{"compound": "DyAlB4", "space_group": "Cmmm, no. 65", "method": "PBEsol", "phonon contribution to the resistivity at T = 300 K along the best-conducting axis [μΩ-cm]": 6.37, "electrical resistivity anisotropy ratio (max/min)": 3.03, "phonon-limited electrical resistivity at 77 K from the Ziman formula [μΩ-cm]": 0.66, "phonon-limited TCR at 300 K [% per K]": 0.534, "Drude relaxation time at 300 K [fs]": 25.4, "Drude plasma frequency ω_p from PBEsol [eV]": 4.20}
{"compound": "Tl2PbBiIn3S8", "space_group": "C2/m, no. 12", "method": "r2SCAN", "ΔE_f [eV atom⁻¹]": -0.6}
{"compound": "DyHg2", "space_group": "P6/mmm, no. 191", "method": "r2SCAN", "volume per atom [Å³/atom]": 24, "measured": "volume 23.27 Å³/atom (diffraction)"}
{"compound": "In3Ga3TeSe5Cl6", "space_group": "P1", "method": "HSE06", "calculated E_g (direct) [eV]": 3.33, "mass density [g cm⁻³]": 3.74, "decomposition energy (negative if stable) [meV atom⁻¹]": 14}
{"compound": "Sc3O4", "space_group": "Fd-3m, no. 227", "method": "r²SCAN, for the best-conducting or the mean polarisation", "E_pl of the lowest plasmon mode (best-conducting or average polarization) [eV]": 1.96}
{"compound": "Lu2Sn2O7", "space_group": "Fd-3m", "method": "r²SCAN, without spin-orbit coupling", "conduction-band effective mass [m₀]": 0.34}
{"compound": "Hf(TeO3)2", "space_group": "Pa-3, no. 205", "method": "r²SCAN+rVV10", "magnetic moment [μB/atom]": 0.0}
{"compound": "Sr2Sn", "space_group": "Pnma, no. 62", "system": "temperature: 600, bands: hse06, carriers: electrons, doping: 19", "method": "phonons at Γ and the response to a field (r²SCAN)", "zero-frequency dielectric constant ε(0) given to AMSET": 23.7, "effective polar optical phonon energy ħω_po [meV]": 15}
{"compound": "Zr2Ir2GeTe", "space_group": "P-4m2, no. 115", "method": "PBEsol", "magnetic moment [μB/atom]": 0.0}
{"compound": "PdIBr", "space_group": "P212121, no. 19", "method": "r2SCAN", "calculated E_g (direct) [eV]": 0.97}
{"compound": "Sr4BiO7", "space_group": "P21, no. 4", "method": "r2SCAN", "mass density [g cm⁻³]": 5.75, "decomposition energy (negative if stable) [meV atom⁻¹]": 52, "energy of cohesion [eV atom⁻¹]": 4.78}
{"compound": "MgTa7O12", "space_group": "R3, no. 146", "method": "PBEsol", "magnetic moment [μB/atom]": 0.0}